| Crystal | Symmetry | System | Functional | Result | measured |
|---|---|---|---|---|---|
| sodium trititanate | P2₁/m | - | GGA-PBEsol | bulk modulus 101 GPa | - |
| CrRuP | Pnma | - | r2SCAN meta-GGA | elongation of the equilibrium shape 1.09; flatness of the equilibrium shape 1.01; share of the equilibrium shape on its main form of face 39 %; mean surface energy of the equilibrium shape 1.966 J/m²; formation energy of a 5 nm particle -0.420 eV per atom; sphericity of the equilibrium shape 0.95 | - |
| AlSiCN | P3m1 | (10-10) surface | r2SCAN meta-GGA | surface energy 1.2 J/m² | - |
| Sc₄V₂₃PdGe₂₄(010) slab | C2 | - | r2SCAN meta-GGA | surface energy 1.6 J/m² | - |
| Fe8Co2Ge | P-1 | - | r2SCAN meta-GGA | largest atomic moment 2.83 μB; magnetisation 2.23 T; size of the spin polarisation at Fermi level 35 %; lead of parallel spins over the best other order 103 meV per magnetic atom | - |
| MoPt2-type VPt2 | Immm | - | r2SCAN meta-GGA | formation energy -0.6 eV per atom | formation enthalpy = -111.6 kJ/mol, or -0.3856 eV/atom (direct synthesis calorimetry at 1473 K) |
| Ba2In2O5 | Ima2 | - | HSE06 hybrid DFT | computed least direct gap 2.29 eV; computed band gap with spin-orbit coupling 2.29 eV; density 6.36 g/cm³; energy above competing phases -6 meV/atom | optical gap = 2.94 eV (at an unstated temperature, by diffuse reflectance spectroscopy, on a polycrystal) |
| Nb7Rh6 | R-3m | (11-20) surface | r2SCAN meta-GGA | work function 4.2 eV | - |
| Sc₂NbCrC₃(312̄) slab | C2/m | - | r2SCAN meta-GGA | work function 3.6 eV | - |
| Sr₃Ni₂In₃(010) slab | Cmcm | slab: large | the study of adsorption in BEEF-vdW (on RPBE's structures) | spread of the adsorption energy of H over BEEF-vdW's ensemble 0.07 eV | - |
| CaFe(CO3)2 | P-1 | - | r2SCAN+U | density 3.27 g/cm³; energy above competing phases 1 meV/atom | - |
| HgIn2Se4 | I-4 | neutral In vacancy | r2SCAN+rVV10 | change of the net moment by a vacancy 1 μB | - |